{"formula": "spinel Tm₂CdS₄", "xc": "r²SCAN+D4", "remark": "4f levels left out", "calculated E_g [eV]": 1.6, "experimental value": "optical gap 2.4 eV (spinel, approximate, optical absorption)"}
{"formula": "FeB-type HfSi", "sg": "Pnma", "xc": "optB86b-vdW", "volume per atom [Å³ per atom]": 17, "experimental value": "volume 16.97 Å³/atom (diffraction)"}
{"formula": "clinopyroxene calcium magnesium metasilicate", "xc": "r²SCAN, at 300 K with vibrations", "volume per atom [Å³ per atom]": 11, "experimental value": "volume 10.97 Å³/atom (diffraction)"}
{"formula": "lanthanum copper oxytelluride (LaCuOTe)", "sg": "P4/nmm, no. 129", "xc": "MS2", "calculated minimum direct band gap [eV]": 1.20, "experimental value": "band gap 2.3 eV (ZrCuSiAs type, direct)"}
{"formula": "sodium tungstate (Na₂WO₄)", "sg": "Fd3̄m, no. 227", "xc": "PET-OMATPES (a learned potential that was trained on r²SCAN), at its own relaxed structure and not DFT's", "volume per atom [Å³ per atom]": 13, "experimental value": "volume 13.59 Å³/atom (298 K, diffraction)"}
{"formula": "wurtz-stannite Li₂CdGeS₄", "xc": "revPBE", "lattice constant a [Å]": 7.916, "b [Å]": 7.010, "length of lattice vector c [Å]": 6.529, "experimental value": "a = 7.737, b = 6.85, c = 6.369 Å (296 K, diffraction, on the paper's own axes)"}
{"formula": "K₂Sn₂S₅", "sg": "C2/c, no. 15", "case": "structure relaxed with r2SCAN+rVV10", "xc": "an optimally tuned hybrid with spin-orbit coupling", "calculated minimum direct band gap [eV]": 3.13}
{"formula": "alpha-tungsten monoboride", "xc": "PBEsol", "isotropic shear modulus [GPa]": 217, "effective isotropic Young modulus Y [GPa]": 542, "isotropic Poisson's ratio": 0.251, "single-crystal elastic constant C11 [GPa]": 589, "single-crystal elastic constant C12 [GPa]": 249, "single-crystal elastic constant C13 [GPa]": 243, "experimental value": "WB (β, orthorhombic Bf CrB-type, Cmcm): Young's modulus 608 GPa"}
{"formula": "mercuric fluoride (HgF₂)", "sg": "Fm3̄m, no. 225", "xc": "r²SCANh", "calculated E_g [eV]": 2.5}
{"formula": "Y₃Sc₂Al₃O₁₂ garnet", "xc": "revTPSS", "volume per atom [Å³ per atom]": 12, "experimental value": "volume 11.55 Å³/atom (diffraction)"}
{"formula": "CsH2PO4", "sg": "P21/m", "xc": "r²SCAN+D3", "single-crystal elastic constant C33 [GPa]": 41.3, "single-crystal elastic constant C44 [GPa]": 10.1, "single-crystal elastic constant C66 [GPa]": 10.5}
{"formula": "K₂CuNbS₄", "sg": "Fddd, no. 70", "xc": "rev-vdW-DF2", "lattice constant a [Å]": 5.544, "b [Å]": 12.987, "length of lattice vector c [Å]": 22.879, "experimental value": "a = 5.585, b = 13.132, c = 23.126 Å (diffraction, on the paper's own axes)"}
{"formula": "Heusler Co₂TiSn", "sg": "Fm3̄m, no. 225", "xc": "vdW-DF3-opt2", "lattice constant a [Å]": 6.040, "experimental value": "a = 6.07 Å (L2_1 full Heusler)"}
{"formula": "cubic magnesium stannide", "xc": "OFR2", "volume per atom [Å³ per atom]": 25, "experimental value": "volume 25.73 Å³/atom (diffraction)"}
{"formula": "ScMn₂ Laves phase", "xc": "HSEsol", "spin moment per Mn atom [μ_B]": 4.06}
{"formula": "YLF (YLF)", "xc": "r²SCAN+D4", "isotropic shear modulus [GPa]": 33.8, "effective isotropic Young modulus Y [GPa]": 90.0, "isotropic Poisson's ratio": 0.331, "single-crystal elastic constant C11 [GPa]": 128, "single-crystal elastic constant C12 [GPa]": 58.5, "single-crystal elastic constant C13 [GPa]": 66.1, "experimental value": "shear modulus 32 GPa, Young's modulus 75 GPa (tetragonal, single crystal, 300 K), Poisson's ratio 0.31 (Voigt average of ultrasonic elastic constants), C11 121 GPa (single crystal), C12 60.9 GPa (single crystal), C13 52.6 GPa (ultrasonic)"}
{"formula": "corundum-type Mg₄Ta₂O₉", "xc": "RPBE", "remark": "without LO-TO splitting", "top zone-centre optical mode [1/cm]": 773, "experimental value": "highest zone-centre phonon 823 cm⁻¹ (powder, 84 K, Raman scattering)"}
{"formula": "BaZnOS", "sg": "Cmcm", "case": "on the r2SCAN structure", "xc": "QSGW with the vertex", "calculated minimum direct band gap [eV]": 4.60}
{"formula": "ilmenite magnesium titanate", "xc": "rVV10", "remark": "without LO-TO splitting", "top zone-centre optical mode [1/cm]": 687, "experimental value": "highest zone-centre phonon 714 cm⁻¹ (powder, 293 K, Raman spectroscopy)"}
{"formula": "La₄InSbS₉", "sg": "P4₁2₁2, no. 92", "xc": "r²SCAN+rVV10, corrected for spin-orbit coupling", "calculated minimum direct band gap [eV]": 2.56, "experimental value": "optical gap 2.07 eV"}
{"formula": "chalcopyrite AgGaSe2", "sg": "I-42d", "xc": "r²SCAN0", "K_0 [GPa]": 60, "experimental value": "bulk modulus 54.8 GPa (chalcopyrite)"}
{"formula": "beryllium hexaaluminate (BeAl₆O₁₀)", "sg": "P2₁/c, no. 14", "xc": "RPBE", "lattice constant a [Å]": 9.082, "b [Å]": 14.074, "length of lattice vector c [Å]": 9.722, "angle β between lattice vectors a and c [deg]": 90.02}
{"formula": "diamond-cubic Ge", "sg": "Fd-3m", "xc": "r²SCAN", "clamped-ion dielectric permittivity ε(∞)": 17.5, "experimental value": "electronic permittivity 16.5"}
{"formula": "MnP-type PdGe", "sg": "Pnma", "xc": "optB86b-vdW", "volume per atom [Å³ per atom]": 16, "experimental value": "volume 15.75 Å³/atom (diffraction)"}